Nb3CN2 in Cm, monoclinic by SOGGA11 → heat of formation -0.99 eV per atom
A15 Nb3In by DFT-HSE06 → electronic DOS in a window of about ±0.2 eV centered on the Fermi energy 1.243 states/eV per atom
Ba2PtO4 in Cmmm, orthorhombic by DFT-PBEsol → Debye temperature from elastic constants 284.8 K
NaCaSeCl in R3m, rhombohedral by DFT-PBEsol (remark: doubtful) → directionally averaged hole effective mass (harmonic mean) 0.911 m0
In4HfO8 in C2/m, monoclinic by SG4 → atomic volume 14.7 Å3/atom
CSi3 in C2/m, monoclinic by DFT-HSE06 → calculated VBM–CBM gap 0.00 eV
K3Mg2BiO6 in C2/m by DFT-HSE06 (remark: without LO-TO splitting) → highest Γ-point phonon frequency 567 1/cm
NaAlSe2 in R-3m, rhombohedral by MACE-MPA-0 (machine-learned potential) → heat of formation -1.01 eV per atom
T′-La2CuO4 in I4/mmm, tetragonal, under biaxial strain of -1% in the (001) plane by DFT-r2SCAN → atomic volume 14.2 Å3/atom; vs experiment: unstrained La2CuO4 (Cmce): volume 13.63 Å³/atom (diffraction)
CsCl-type RuGa by revTPSS → electronic DOS in a window of about ±0.4 eV centered on the Fermi energy 0.830 states/eV per atom
ordered ZnSiPSb0.5As0.5 in P1, triclinic by DFT-HSE06 (remark: doubtful: it includes the strain energy of another functional's geometry) → mixing energy relative to ZnSiPAs and ZnSiPSb in the Cc structure 12.77 meV per atom
V5MoSi2 in P-4m2, tetragonal by r2SCAN+SOC → heat of formation -0.51 eV per atom
Ga5InN6 in P3m1, trigonal by DFT-r2SCAN → heat of formation -0.51 eV per atom
Ti2TaGe2Si4 in C222 by optPBE-vdW → electronic DOS in a window of about ±0.2 eV centered on the Fermi energy 0.322 states/eV per atom
Au3Cu in I4/mmm, tetragonal by vdW-DF3-opt2 → atomic volume 16.1 Å3/atom; vs experiment: Au3Cu (Pm-3m): volume 15.58 Å³/atom (diffraction)
beta-MoB2 by PET-OMat-S (machine-learned potential) (remark: without LO-TO splitting) → highest Γ-point phonon frequency 901 1/cm
Mg2Cd4TeSSe4 in C2/m, monoclinic by SevenNet-l3i5 (machine-learned potential) → lowest Γ-point phonon frequency excluding acoustic modes (imaginary reported as negative) 33.85 1/cm
ordered Sn0.5Ge1.5C in P3m1, trigonal, P = 2.5 GPa by DFT (LDA) → lowest Γ-point phonon frequency excluding acoustic modes (imaginary reported as negative) 69.02 1/cm
LaSc3N4 in P-43m, cubic by PET-MAD-S 1.6+D3(BJ) (machine-learned potential) → heat of formation -1.75 eV per atom
Mg2AgInS4 in I-42m, tetragonal by r2SCAN+D4 → static dielectric constant 7.4
BiGaO2S in P4mm, tetragonal by RPA@r2SCAN → heat of formation -1.41 eV per atom
Zn3WN4 in I-42m, tetragonal by PBEsol on HSE06 bands with spin–orbit coupling → isotropically averaged electron mobility μe at 300 K 67.36 cm² V⁻¹ s⁻¹, electron mobility perpendicular to the c axis at 300 K 93.76 cm² V⁻¹ s⁻¹, μe,∥c (300 K) 14.56 cm² V⁻¹ s⁻¹, μh (300 K, directional average) 26.76 cm² V⁻¹ s⁻¹, hole mobility in the ab plane at 300 K 30.00 cm² V⁻¹ s⁻¹, μh (∥ c, 300 K) 20.29 cm² V⁻¹ s⁻¹
Ni2AuAg in Fm-3m, cubic by DFT-PBEsol → atomic volume 13.5 Å3/atom
BaSbAsO6 in P312, trigonal by DFT (LDA) → lowest Γ-point phonon frequency excluding acoustic modes (imaginary reported as negative) 98.92 1/cm, ε∞ (isotropic average) 3.571, isotropically averaged refractive index n(λ → ∞) 1.890, birefringence (ne − no) -0.138